Simulation summary

* CoP2 (Pa-3, No. 205): derived from a Pourbaix diagram (r2SCAN, with tabulated energies of ions and oxides) maximum Pourbaix decomposition energy per Co atom at pH 0 from −0.2 to 0.2 V 7.17 eV